Calculated properties

Within PW91, a sheet of GaHO2 (on the lattice of AuHO2) (remark: without LO-TO splitting) is found to have an ω_max(Γ) of 1361 cm^-1.

Within DFT-PBE, Dy4VGe3 (I4/mcm) is found to have an E_form of -0.6 eV per atom.

Within LAK, SrHfO₃ (Imma) (remark: doubtful) is found to have a hole effective mass (harmonic mean over directions) of 2.200 m₀.

Within MACE-MPA-0 (machine-learned potential), SnGeSi₂O₈ (Immm) is found to have a volume per atom of 10 A^3/atom.

Ti₄CoAlN₂ (P6̄m2) was studied in DFT (LDA), where its N(E) within ~0.2 eV of E_F equals 0.743 states/eV per atom.

InGa₃As₄ (Amm2) ((001) plane strained biaxially by +1.5%) was studied in DFT (r2SCAN), where its E_strained − E_unstrained equals 3.488 meV per atom and its mean in-plane stress σ_∥ (positive = tensile) equals 1.573 GPa.

Sr₂H₂ClBr (P4mm) (shear strain of +2.25% between the [110] and [001] directions) was studied in SevenNet-l3i5 (machine-learned potential), where its softest optical mode frequency at q = 0 (negative if unstable) equals 79.10 cm^-1.

Within DFT-PBEsol, HInO2 (Pmn21) (-3% uniaxial strain along [001]) is found to have a volume per atom of 10 A^3/atom. Experiment gives unstrained HInO2 (Pmn21) a volume of 9.80 Å³/atom (diffraction).

Within PBE+D3(BJ), SnSe₂ (P3̄m1) (lattice parameters set to SnS₂ values) is found to have an avg. NN distance r_NN of 2.669 Å and an average Se-site bond length (3 nearest neighbors) of 2.669 Å.

Within DFT-PBEsol, Sr₂BN₂Br (R3̄m) ((0001) plane strained biaxially by -1%) is found to have a volume per atom of 21 A^3/atom.

Within rev-vdW-DF2, Pd₂Se₃S (Pc) is found to have an E_form of -0.3 eV per atom.

MnFeNi₆ (P4/mmm) was studied in DFT (LDA) (remark: doubtful: it includes the strain energy of another functional's geometry), where its E_form equals 0.0 eV per atom.

Zn₂PCl (P4̄m2) was studied in DFT-PBE, where its volume per atom equals 26 A^3/atom.

Rb2VPAs (Immm) (at 3 GPa) was studied in DFT-PBEsol, where its volume per atom equals 25 A^3/atom.

rock-salt AgCl was studied in revPBE, where its volume per atom equals 23 A^3/atom. In the lab, it shows a volume of 21.33 Å³/atom (diffraction).

Within DFT-PBEsol, HfWO₄ (C2/m) (remark: doubtful: it includes the strain energy of another functional's geometry) is found to have an E_form of -2.6 eV per atom.

Sc₂GaN₃ (Immm) was studied in DFT-PBEsol, where its E_form equals -1.4 eV per atom.

In₄Ga₄P₅As₃ (Cm) (+1.6% [010] uniaxial strain) was studied in DFT-PBE, where its cell length a equals 14.22 Å, its lattice constant b equals 8.344 Å, its lattice parameter c equals 7.108 Å, its volumetric mass density equals 4.671 g/cm^3, its avg. NN distance r_NN equals 2.475 Å and its shortest As–neighbor distance in the first coordination shell equals 2.494 Å.

GeSiO₄ (Cmmm) was studied in DFT-PBE, where its bulk elastic modulus equals 244 GPa.

TaNbWC₃ (P3m1) ((0001) plane strained biaxially by -1.5%) was studied in DFT (r2SCAN), where its cell length a equals 3.090 Å, its lattice parameter c equals 7.790 Å, its volumetric mass density equals 12.73 g/cm^3, its avg. NN distance r_NN equals 2.192 Å, its shortest Ta–neighbor distance in the first coordination shell equals 2.198 Å and its d_max from Ta to its first coordination shell equals 2.222 Å.

Gd2GaAlO6 (R3) was studied in DFT-PBEsol, where its magnetic moment per atom equals 1.4 μ_B/atom.

Nd₂Co₃Sb₄ (Ibam) was studied in DFT-PBE, where its cell length a equals 10.61 Å, its lattice constant b equals 12.13 Å and its lattice parameter c equals 6.033 Å.

A two-dimensional crystal of CdF₂ was studied in DFT-PBE (remark: doubtful), where its hole effective mass (harmonic mean over directions) equals 1.956 m₀.

Within MACE-MPA-0 (machine-learned potential), AuAg₂Cd (Fm3̄m) is found to have a volume per atom of 19 A^3/atom.